In2GaAl3Sb6 (space group P-4m2), neutral Sb vacancy (site 3 of 3), 24-atom cell, from the pure elements by PBEsol => formation energy E_f 2.7 eV
AlCu7Ni6 (space group Amm2) by r2SCAN+rVV10 => density of states within about 0.4 eV of the Fermi energy 0.792 states/eV per atom, spin polarization around the Fermi energy -40.07 %, highest spin moment of any atom 0.571 μB
Ag2CrO2 (space group P-3m1), (10-10) surface, 5.0 Å film by PBEsol => specific surface energy 1.1 J m-2
ClF6K (space group R-3), point defect S(Cl), 1 out of 4 by r2SCAN (remark: doubtful: the cell's symmetry or starting geometry may have kept it from a lower structure) => mean dopant-site bond length (CN = 6) 1.578 Å
Cu2OTi4 (space group Fd-3m), point defect Li(Cu), 1 out of 8 by SevenNet-l3i5 (machine-learned potential) => ΔE_sub 1.5 eV
Pb3SSeTe (space group C2/m) by LDA => calculated E_g^dir 0.376 eV
MoTaW2 (space group Immm), (010) facet, film thickness 6.7 Å by HSE06 => calculated energy gap 0.0 eV
N5Nb2TiZr2 (space group I4mm) by HSE06 => density of states within about 0.4 eV of the Fermi energy 0.338 states/eV per atom
C2OSc8 (space group C2/m) by PBEsol => density of states within about 0.4 eV of the Fermi energy 1.045 states/eV per atom, Voigt–Reuss–Hill shear modulus 49.51 GPa, E_Hill 125.3 GPa, Poisson's ratio from the Hill-averaged bulk and shear moduli 0.265, longitudinal wave velocity of the polycrystalline aggregate 6.698 km s⁻¹, polycrystalline shear wave velocity 3.786 km s⁻¹
ScNbO4 (space group Pnc2) by HSE06 => calculated widest gap in the density of states around E_F 5.019 eV, calculated gap between the highest occupied and lowest unoccupied levels 5.019 eV [experiment: ScNbO4 (monoclinic wolframite-type, P2/c): band gap 4.8 eV (powder, UV-vis diffuse reflectance)]
α-aluminum fluoride (space group R-3c), point defect O(F), 1 out of 24 by PBEsol => ΔE_sub 3.9 eV
HfSe8Si2Zr (space group I-4) by PET-OMat-S (machine-learned potential) => Voigt–Reuss–Hill shear modulus 26.14 GPa, E_Hill 70.46 GPa, max. Γ phonon freq. (computed cell) 345.1 cm^-1, alloy formation enthalpy from the I41/a parent compounds ZrSiSe4 and HfSiSe4 -0.026 meV/atom, Poisson's ratio from the Hill-averaged bulk and shear moduli 0.348, longitudinal wave velocity of the polycrystalline aggregate 4.360 km s⁻¹
Co5Ni3 (space group Cmmm) by PBEsol+DMFT => maximum long-time d-shell magnetic moment in the paramagnetic phase 1.016 μB, instantaneous d-shell moment (maximum over sites) 1.676 μB, quasiparticle mass enhancement factor m*/m_b 2.583
LaMg2Si2 (space group P4/mmm), point defect Pb(Si), 1 out of 16 by PBEsol => ΔE_sub 1.0 eV
Ni5GaBi (space group P4/mmm), Ge substituting for Bi, 1 in 4 by vdW-DF2 => density of states within about 0.4 eV of the Fermi energy 0.709 states/eV per atom
WMoSTe3 (space group P21/m) by r2SCAN+rVV10 => energy at which optical absorption first reaches 10 per micrometre 1.450 eV, optical reflectivity at a wavelength of 589 nm 44.32 %, RI at 589 nm 4.536, extinction coefficient at 589 nm 1.393, RI at 193 nm 1.469, extinction coefficient at 193 nm 1.967